- Mo4Mn5CrCo2 [C2/m, monoclinic]: PET-OMat-S (machine-learned potential) compression modulus 247 GPa
- CuAl2 [I4/mmm, tetragonal]: r²SCAN compression modulus 111 GPa; vs experimental value: CuAl2 (I4/mcm): bulk modulus 117 GPa (powder, equation of state fit)
- LiY2OsO6 [P21/c, monoclinic]: SevenNet-0 (machine-learned potential) compression modulus 104 GPa
- LiNbS2 [P-6m2, hexagonal]: PET-OMat-S (machine-learned potential) compression modulus 81 GPa
- PbSi6CGe6 [R3m, rhombohedral]: MACE-MPA-0 (machine-learned potential) compression modulus 71 GPa
- LiMgBN2 [I-4m2, tetragonal]: LDA compression modulus 82 GPa
- Rb2MgH4 [I4/mmm, tetragonal]: AM05 compression modulus 22 GPa
- Sc2RuPt [Fm-3m, cubic]: r²SCAN compression modulus 159 GPa
- KBa2O6I [Fm-3m, cubic]: PBEsol compression modulus 83 GPa
- HgBe2Te3 [Imm2]: r²SCAN compression modulus 52 GPa
- HfZr2VTe8 [P2/m, monoclinic]: r2SCAN+D3(BJ) compression modulus 29 GPa
- MgPtPd2 [P4/mmm, tetragonal]: HSE06 compression modulus 155 GPa
- Sn [Fm-3m]: GFN1-xTB (tight binding) compression modulus 185 GPa; vs experimental value: Sn (β, I41/amd): bulk modulus 55.081 GPa (isothermal)
- Y3PBi2 [P-3m1, trigonal]: SevenNet-0 (machine-learned potential) compression modulus 64 GPa
- Mn2Cd5Ga [Pbam, orthorhombic]: PET-OMat-S (machine-learned potential) compression modulus 55 GPa
- HfFeGe [P63/mmc, hexagonal]: MACE-MPA-0 (machine-learned potential) compression modulus 129 GPa
- CaAgZnSi2 [I-4m2]: HISS compression modulus 80 GPa
- Zn3N2 [R-3c, rhombohedral]: PBEsol compression modulus 153 GPa
- CaCu6Ge2 [P4/mmm, tetragonal]: HSE06 compression modulus 92 GPa
- Al5Ga3N4As4 [Cm, monoclinic]: PET-MAD-S 1.6 (machine-learned potential) compression modulus 90 GPa
- RuFeP4 [P2/m, monoclinic]: PBEsol compression modulus 202 GPa
- Mg2ZrHfN4 [P2/m, monoclinic]: PET-OMat-S (machine-learned potential) compression modulus 175 GPa
- Zr6RuGa2 [P-62m, hexagonal]: HSE06 compression modulus 116 GPa
- Nb3CrAl2C2 [P3m1, trigonal]: r²SCAN compression modulus 187 GPa